Calculated properties

Task: estimate the HSE06 result for Sr2YFeO5 (Cmc2_1, #36).
Answer: calculated least direct gap 4.26 eV

Task: estimate the HSE06 result for Fe(NH3)2PO4 (P2_1/c, #14).
Answer: calculated least direct gap 3.96 eV

Task: estimate the HSE06 result for CaNiP2O7 (P2_1/c, #14).
Answer: calculated least direct gap 5.66 eV

Q: What does r2SCAN+rVV10 give for CsCuAl2Br8 (P-3, #147)?
A: The calculated least direct gap is 2.58 eV.

Q: What does HSE06 give for Ba2TiVO6 (I4/mmm, #139)?
A: The calculated least direct gap is 2.03 eV.

Q: What does HSE06 give for Ti2O(PO4)2 (P-1, #2)?
A: The calculated least direct gap is 4.81 eV and the calculated band gap with spin-orbit coupling is 4.80 eV.

Q: What does r2SCAN give for Cu2PdF8 (P2_1/c, #14)?
A: The calculated least direct gap is 0.95 eV.

Task: estimate the HSE06 result for Na2Pt(SeO3)2 (C2/m).
Answer: calculated least direct gap 3.47 eV, calculated band gap with spin-orbit coupling 3.34 eV and calculated least direct gap with spin-orbit coupling 3.36 eV

Task: estimate the HSE06 result for ordered Cs0.6Li0.4Br (Imm2, #44).
Answer: calculated least direct gap 5.61 eV and calculated band gap with spin-orbit coupling 5.53 eV

Task: estimate the HSE06 result for NaUSiO5 (C2/c, #15).
Answer: calculated least direct gap 3.97 eV

Q: What does HSE06 give for LiSrB9O15 (R3c, #161)?
A: The calculated least direct gap is 7.46 eV and the calculated band gap with spin-orbit coupling is 7.46 eV.

Task: estimate the r2SCAN+rVV10 result for CsLiPu2S4 (Cmcm).
Answer: calculated least direct gap 0.30 eV and calculated band gap with spin-orbit coupling 0.13 eV

Q: What does r2SCAN+rVV10 give for Tl3Tm2BiSe6 (C2/m, #12) (remark: 4f levels left out)?
A: The calculated least direct gap is 1.69 eV.

Task: estimate the HSE06 result for Rb2Y2Te3Se (P3m1, #156).
Answer: calculated least direct gap 2.82 eV, calculated band gap with spin-orbit coupling 1.60 eV and calculated least direct gap with spin-orbit coupling 2.50 eV

Q: What does HSE06 give for chalcopyrite ZnSnSb2?
A: The calculated least direct gap is 0.58 eV, the calculated band gap with spin-orbit coupling is 0.32 eV and the calculated least direct gap with spin-orbit coupling is 0.32 eV.
Experimentally, it has a band gap of 0.4 eV (chalcopyrite) and a band gap of 0.4 eV.

Q: What does HSE06 give for NaSrYBr6 (P-31c, #163)?
A: The calculated least direct gap is 5.40 eV and the calculated band gap with spin-orbit coupling is 5.17 eV.